AlB3N4 (R3m, No. 160), under an applied pressure of 1.5 GPa; GFN1-xTB (tight binding); volume 7.2 Å³/atom
KI (Fm-3m); DFT-LDA; Poisson's ratio (Hill average) 0.305; longitudinal speed of sound in a polycrystal 2.754 km/s; transverse speed of sound in a polycrystal 1.460 km/s; elastic Debye temperature 142.9 K; vs experimental value: Poisson's ratio 0.3, longitudinal speed of sound 2.62 km/s (at 298 K), transverse speed of sound 1.371 km/s (NaCl structure, polycrystal, derived from elastic constants and density, VRH average), Debye temperature 132 K (rocksalt, calorimetric, low-temperature limit)
MoP (P-6m2, No. 187), biaxial ε∥ = -1.2%, (0001) plane; WC; calculated band gap 0.00 eV; vs experimental value: unstrained MoP (P-6m2): band gap 0 eV (a metal, no gap)
Se4TaW, free-standing 2D crystal, isotropic in-plane strain of +2.25%; DFT (PBEsol); mean distance to the nearest neighbour 2.555 Å; height between the outermost atoms 3.309 Å; shortest distance from W to its first shell of neighbours 2.548 Å; longest distance from W to its first shell of neighbours 2.555 Å
O8SnW3 (R-3, No. 148); PET-OMat-S (machine-learned potential); volume 12.3 Å³/atom
Cu2In (Amm2, No. 38), at the lattice parameters of Ag2In; DFT (PBE); mean distance to the nearest neighbour 2.711 Å; mean distance from the Cu site to its 12 nearest neighbours 3.009 Å
LiMnO4P (R-3, No. 148); DFT (PBEsol) (remark: not the ground state); largest spin moment on one atom 4.466 μB; energy relative to the Pnma structure 75.06 meV/atom; vs experimental value: LiMnO4P (olivine, Pnma): ordered moment 5.2 μB (for Mn, neutron diffraction)
Ba2Cl4I2Mg (I4/mmm, No. 139), under an applied pressure of 2 GPa; DFT (PBEsol); change in volume -7.346 %
AsInPSb (Pmm2, No. 25); PW91 (remark: doubtful); mean Fermi velocity 6.374 10⁵ m/s
ordered InP0.5As0.5 (P3m1, No. 156); DFT (PBEsol); bulk modulus 59 GPa
ZrTa (Cmmm); DFT (PBE); density of states at the Fermi level 1.682 states/eV per atom; mean Fermi velocity 4.170 10⁵ m/s
As2O2Te (R3m, No. 160); rev-vdW-DF2; volume 17.1 Å³/atom
I6PbSn, free-standing 2D crystal; DFT (PBEsol); ionization energy 6.16 eV
Al3B2GaSb6 (P31m, No. 157); DFT-LDA (remark: doubtful: it includes the strain energy of another functional's geometry); formation energy 0.13 eV/atom
wurtzite SZn; rSCAN; volume 19.5 Å³/atom; vs experimental value: volume 19.81 Å³/atom (diffraction)
B1 CdO, under an applied pressure of 16 GPa; PET-MAD-S 1.6 (machine-learned potential); volume 11.9 Å³/atom; vs experimental value: CdO (Fm-3m) at ambient pressure: volume 12.95 Å³/atom (diffraction)
Nb; DFT (PBEsol); volume 17.7 Å³/atom; vs experimental value: volume 18.56 Å³/atom (diffraction)
LaSnZn (Ima2, No. 46), uniaxial [010] strain of -0.8%; PET-MAD-S 1.6 (machine-learned potential) (remark: doubtful: it relaxed to a cell whose proportions differ from the given one's by over 8%); energy relative to the unstrained cell 0.426 meV/atom; uniaxial stress, positive in tension -0.644 GPa
cubic PbZrO3 (Pm-3m); DFT (PBEsol); lattice constant a 4.143 Å; density 8.089 g/cm³; mean distance to the nearest neighbour 2.243 Å; shortest distance from Zr to its first shell of neighbours 2.071 Å; longest distance from Zr to its first shell of neighbours 2.071 Å; vs experimental value: a = 4.16 Å (cubic perovskite, paraelectric, 523 K), density 7.9826 g/cm³ (cubic perovskite, 520 K, X-ray density from lattice constant)
C3NbTa2 (P-6m2, No. 187); r²SCAN+rVV10; density of states within about 0.4 eV of the Fermi level 0.424 states/eV per atom
pyrochlore Hf2O7Y2 (Fd-3m, No. 227), uniaxial [001] strain of -2%; DFT (PBE); calculated smallest direct gap 2.995 eV
Al5GaN3P3 (P3m1, No. 156); MACE-MPA-0 (machine-learned potential); bulk modulus 117 GPa
Ba2LaO6Ta (Pmm2, No. 25); HSE06@PBE; calculated smallest direct gap 4.887 eV
Al2LaLuO6 (Pmma, No. 51), Pmma configuration, 33% heteroatomic pairs; HSE06@PBE; calculated band gap 6.15 eV